{"compound": "In3P2As", "space_group": "#156", "system": "+0.75% biaxial strain in the (0001) plane", "method": "PET-OMat-S+D3(BJ) (machine-learned potential)", "average volume per atom [Å³ per atom]": 26.8}
{"compound": "SnSi2Ge3", "space_group": "#44", "system": "-1.2% biaxial strain in the (001) plane", "method": "MACE-MPA-0 (machine-learned potential)", "average volume per atom [Å³ per atom]": 23.6}
{"compound": "NiPdGe2", "space_group": "#14", "system": "+3% biaxial strain in the (001) plane", "method": "PBE", "average volume per atom [Å³ per atom]": 15.6}
{"compound": "Al2AsSb", "space_group": "R3m", "system": "-0.75% biaxial strain in the (0001) plane", "method": "MACE-MPA-0 (machine-learned potential)", "average volume per atom [Å³ per atom]": 26.1}
{"compound": "ZnCdAsCl", "space_group": "#160", "system": "at 0.5 GPa", "method": "PET-OMAD-S (machine-learned potential)", "average volume per atom [Å³ per atom]": 25.1}
{"compound": "Ni3In", "space_group": "#139", "method": "SevenNet-l3i5 (machine-learned potential)", "average volume per atom [Å³ per atom]": 13.0}
{"compound": "PdCrO2", "space_group": "C2/m", "method": "PET-OMat-S (machine-learned potential)", "remark": "doubtful", "average volume per atom [Å³ per atom]": 11.9}
{"compound": "GeBiSbTe4", "space_group": "#160", "system": "+1.2% uniaxial strain along [1-100]", "method": "LDA", "average volume per atom [Å³ per atom]": 30.6}
{"compound": "In3GaSbBi3", "space_group": "#25", "system": "-0.5% uniaxial strain along [100]", "method": "PBEsol", "average volume per atom [Å³ per atom]": 27.8}
{"compound": "Mn2YBaO5", "space_group": "#123", "system": "spins alternating (001) planes", "observed": "Mn2YBaO5 (P4/nmm): volume 13.08 Å³/atom (diffraction)", "method": "PBEsol", "average volume per atom [Å³ per atom]": 12.4}
{"compound": "Ni3Lu2Si5", "space_group": "#72", "system": "-1% uniaxial strain along [010]", "method": "PBE", "average volume per atom [Å³ per atom]": 14.6}
{"compound": "rock-salt SnTe", "space_group": "#225", "observed": "volume 31.55 Å³/atom (diffraction)", "method": "WC", "average volume per atom [Å³ per atom]": 31.8}
{"compound": "Pt3Ta5Si8", "space_group": "#6", "system": "+2.25% biaxial strain in the (001) plane", "method": "PBEsol", "average volume per atom [Å³ per atom]": 15.2}
{"compound": "AlGaO3", "space_group": "#8", "method": "PET-OMAD-S+D3(BJ) (machine-learned potential)", "average volume per atom [Å³ per atom]": 9.8}
{"compound": "Ga2Al7P3As6", "space_group": "#8", "method": "GFN1-xTB (tight binding)", "average volume per atom [Å³ per atom]": 21.8}
{"compound": "VHf7", "space_group": "#187", "method": "PBEsol", "remark": "doubtful", "average volume per atom [Å³ per atom]": 20.7}